First-principles data

HSE06 hybrid DFT predicts that BaSrHgSn (space group P4/mmm) (2 + 2 superlattice) has a calculated band-gap energy of 0.0 eV.

HSE12s predicts that a sheet of TaNbCSe2 (remark: doubtful) has a density of electronic states g(E) within roughly 0.2 eV on either side of the Fermi level of 0.186 states/eV per atom.

DFT (PBEsol) predicts that Ba2Co3Rh3Pb4 (space group P6/mmm) (2 + 2 superlattice) has a density of electronic states g(E) within roughly 0.4 eV on either side of the Fermi level of 0.930 states/eV per atom, a spin polarization near the Fermi level of -36.64 % and a largest single-site spin moment (m_max) of 0.522 μB.

DFT (PBEsol) gives TaCoNiSi3 (space group R3m) a formation enthalpy of -0.5 eV/atom.

When HgO (Pnma) is measured, the band gap is 1.9 eV (montroydite). mBEEF gives montroydite (HgO) (space group Pnma) a calculated band-gap energy of 1.3 eV.

r2SCAN meta-GGA predicts that inverse Heusler Mn2CoSi (remark: doubtful) has a calculated band-gap energy of 0.0 eV.

PBEsol+DMFT gives Na2TiAlTe4 (space group P-3m1) (1 + 1 superlattice) a maximum dynamically screened moment of a d shell in the paramagnetic state of 0.674 μB, an instantaneous d-shell moment (maximum over sites) of 1.668 μB and a m*/m_band of 1.681.

DFT-LDA predicts that ordered Ta0.5Nb0.5S2 (space group P-6m2) (3 + 3 superlattice) has a density of electronic states g(E) within roughly 0.4 eV on either side of the Fermi level of 0.684 states/eV per atom.

HSE06 hybrid DFT predicts that CaMgPb2P4 (space group I-4) (3 + 3 superlattice) has a volume per atom of 28 Å^3/atom.

Experiment gives ZnGeP2 (I-42d) a formation enthalpy of -96.7 kJ/mol. r2SCAN meta-GGA predicts that ZnGeP2 (space group R3m) has a formation enthalpy of -0.2 eV/atom.

HSE06 hybrid DFT gives LaCmBr6 (space group P-6) a largest single-site spin moment (m_max) of 6.792 μB.

WC predicts that ordered BaMg2Zn0.5Cd0.5Au (space group P4mm) (1 + 1 superlattice) has a density of electronic states g(E) within roughly 0.4 eV on either side of the Fermi level of 0.643 states/eV per atom.

r2SCAN meta-GGA gives NiPtAuZn (space group P4/mmm) (2 + 2 superlattice) a ρ of 15.11 g/cc, a ⟨d_NN⟩ of 2.668 angstrom, a cell parameter a of 3.944 angstrom, a lattice parameter c of 14.59 angstrom, an Au–neighbour distance averaged over the 12 closest atoms of 2.751 angstrom and a Pt–neighbour distance averaged over the 12 closest atoms of 2.690 angstrom.

AM05 gives Nb5Cr (space group Cmmm) a density of electronic states g(E) within roughly 0.4 eV on either side of the Fermi level of 1.251 states/eV per atom.

In experiments on SnO (P4/nmm), the volume is 17.46 Å³/atom (diffraction). rev-vdW-DF2 gives SnO (space group Pmn21) a volume per atom of 19 Å^3/atom.

In the lab, WS2 (P63/mmc) shows a formation enthalpy of -62 kcal/mol (298 K). HSE06+D3(BJ) gives rhombohedral WS2 a formation enthalpy of -1.0 eV/atom.

PET-OMat-S (machine-learned potential) predicts that Mn2Co4AlGe (space group P4/nmm) (2 + 2 superlattice) has a VRH shear modulus G of 102.3 GPa, an E_VRH of 264.4 GPa, a polycrystalline Poisson's ratio ν (Hill average) of 0.292, a polycrystalline longitudinal sound velocity of 6.630 km/s, a transverse acoustic velocity v_T in polycrystalline form of 3.590 km/s and a Debye temperature from elastic wave velocities of 526.2 K.

SevenNet-0 (machine-learned potential) gives U2SbAsSe2 (space group P21/m) (2 + 2 superlattice) a bulk modulus of 72 GPa.

DFT (PBEsol) gives CuNiO2 (space group Pmmm) (3 + 3 superlattice) a Debye temperature from elastic wave velocities of 366.5 K.

r2SCAN meta-GGA predicts that CoNiPdInSb (space group Pmc21) (2 + 2 superlattice) (remark: doubtful: it includes the strain energy of another functional's geometry) has a formation enthalpy of -0.1 eV/atom.

BEEF-vdW gives LiCa2CuO4 (space group P4/mmm) (remark: doubtful: it includes the strain energy of another functional's geometry) a formation enthalpy of -2.1 eV/atom.

DFT (PBEsol) gives ordered In0.5Ga0.5P (space group Cmmm) (3 + 3 superlattice) a directionally averaged hole effective mass (harmonic mean) of 0.231 mₑ.

SevenNet-0 (machine-learned potential) predicts that Hf3Ru2Ir (space group P4/mmm) has a volume per atom of 17 Å^3/atom.

WC gives ordered CuAl0.5Ga0.5O2 (space group P-3m1) (1 + 1 superlattice) (remark: doubtful) a directionally averaged hole effective mass (harmonic mean) of 2.121 mₑ.

DFT-LDA predicts that Hf2GaB (space group R3m) (remark: doubtful: it includes the strain energy of another functional's geometry) has a formation enthalpy of -0.4 eV/atom.

vdW-DF-cx gives MoMnFeGa (space group F-43m) a density of electronic states g(E) within roughly 0.4 eV on either side of the Fermi level of 0.599 states/eV per atom.

HSE06+D3(BJ) predicts that TaPtSe4 (space group P-3m1) (1 + 1 superlattice) has a calculated band-gap energy of 0.0 eV.

r2SCAN meta-GGA gives ordered V2Al0.5In0.5C (space group P-3m1) (2 + 2 superlattice) a formation enthalpy of -0.5 eV/atom.

r2SCAN meta-GGA predicts that NbVRu3Ge2 (space group R3m) (2 + 2 superlattice) has a ρ of 9.249 g/cc, a ⟨d_NN⟩ of 2.528 angstrom, a cell parameter a of 4.231 angstrom, a lattice parameter c of 41.16 angstrom, a V–neighbour distance averaged over the 11 closest atoms of 2.739 angstrom and a Nb–neighbour distance averaged over the 11 closest atoms of 2.789 angstrom.

r2SCAN meta-GGA gives purple gold (AuAl2) a bulk modulus of 119 GPa.

HSE06 hybrid DFT gives MgNbFe2 (space group Fm-3m) (remark: doubtful) a volume per atom of 16 Å^3/atom.

r2SCAN meta-GGA gives Cr3Si (space group Pm-3n) a density of electronic states g(E) within roughly 0.4 eV on either side of the Fermi level of 0.647 states/eV per atom.